First-principles data

Crystal  Space group  System  Functional  Remark  Result  experiment
NaAlGe  P4/nmm, tetragonal  -  revPBE  -  longitudinal sound velocity 4.44 km s⁻¹; transverse sound velocity 2.53 km s⁻¹; Debye characteristic temperature 297 K  -
smithsonite (ZnCO$_{3}$)  R$\bar{3}$c, rhombohedral  -  r²SCAN  -  lattice parameter a 4.652 Å; unit-cell edge length c 14.968 Å  a = 4.653 Å (smithsonite)
YAB (YAl3(BO3)4)  R32  -  PBE0  -  calculated band-gap energy 8.18 eV  optical gap = 7.29 eV (vacuum-ultraviolet transmission cutoff)
ThO2  Fm-3m  -  r²SCAN0  -  bulk modulus K 210 GPa  bulk modulus = 193 GPa (fluorite)
Fe$_{2}$As  P4/nmm, tetragonal  -  OFR2  in its own antiferromagnetic order  magnetic moment per atom 0.00 μ_B/atom  -
rock-salt BaO  Fm-3m  -  r²SCAN+rVV10  -  cohesive energy E$_{coh}$ 5.37 eV/atom  cohesive energy = 5.09 eV per atom
NbIr  P4/mmm  -  r²SCAN0  -  aggregate shear modulus 110 GPa; E$_{iso}$ 293 GPa; polycrystalline Poisson's ratio ν 0.337; second-order elastic constant C$_{11}$ 481 GPa; second-order elastic constant C$_{12}$ 193 GPa; second-order elastic constant C$_{13}$ 204 GPa  Young's modulus = 268 GPa (L1_0)
Ta  Im$\bar{3}$m, cubic  -  rev-vdW-DF2  -  average volume per atom 17.9 Å^3/atom  volume = 18.01 Å³/atom (diffraction)
CsPbI$_{2}$Br  Pnma, orthorhombic  -  PBE+D3  -  average volume per atom 44.9 Å^3/atom  CsPbI2Br (P21/m): volume = 48.16 Å³/atom (295 K, diffraction)
RbFeMo$_{2}$O$_{8}$  P$\bar{3}$m1, trigonal  -  RPBE  the highest polar mode's  zone-centre transverse optical phonon frequency 911 cm⁻¹  -
α-Mg$_{3}$Bi$_{2}$  P$\bar{3}$m1, trigonal  -  optB86b-vdW  -  second-order elastic constant C$_{33}$ 70.4 GPa; second-order elastic constant C$_{44}$ 14.5 GPa; second-order elastic constant C$_{66}$ 15.0 GPa  -
full-Heusler Pd$_{2}$HfGa  -  -  SCAN  -  formation energy from the elements -0.78 eV/atom  -
cubic Laves phase CeAl$_{2}$  -  -  optB86b-vdW  -  lattice parameter a 7.925 Å  a = 8.06 Å (C15 (Cu2Mg type), diffraction)
orthorhombic Ba2SiO4  Pnma  -  r²SCAN  -  cohesive energy E$_{coh}$ 6.14 eV/atom  -
Ba3MgTa2O9  P-3m1  -  LAK  -  average volume per atom 14.0 Å^3/atom  volume = 13.65 Å³/atom (diffraction)
NbFeSb  F$\bar{4}$3m, cubic  -  RPBE  -  longitudinal sound velocity 5.59 km s⁻¹; transverse sound velocity 3.04 km s⁻¹; Debye characteristic temperature 384 K  Debye temperature = 375 K (polycrystal, calorimetric, C/T vs T² fit below 11 K)
cubic InAs  F$\bar{4}$3m, cubic  geometry from r2SCAN plus rVV10 nonlocal correlation  r²SCANh  -  calculated minimum direct band gap 0.55 eV  band gap = 0.35 eV (zincblende, 300 K)
cementite-type Pd$_{3}$Si  -  -  vdW-DF-cx  -  average volume per atom 14.3 Å^3/atom  -
rock-salt EuSe  Fm$\bar{3}$m, cubic  geometry from r2SCAN plus rVV10 nonlocal correlation  HSE06  -  calculated band-gap energy 0.56 eV  optical gap = 1.85 eV (300 K, absorption edge, Eu 4f to 5d)
half-Heusler ZrCoSb  -  -  rVV10  -  average volume per atom 19.4 Å^3/atom  -
bcc V  -  -  PBEsol  -  lattice parameter a 2.959 Å  a = 3.028 Å (bcc, calcium-reduced metal)
zinc-blende GaSb  -  geometry from r2SCAN plus rVV10 nonlocal correlation  r²SCAN+rVV10 with independent particles and HSE06's gap, where absorption reaches 1 per μm  -  calculated optical (excitonic) gap 0.94 eV  band gap = 0.81 eV (zincblende, 4 K)
wakefieldite (YVO$_{4}$)  -  -  revTPSS  -  formation energy from the elements -3.03 eV/atom  -
beta-FeB  Pnma  -  HSE06  -  bulk modulus K 166 GPa  bulk modulus = 248 GPa (powder, X-ray diffraction in a diamond anvil cell to 24 GPa)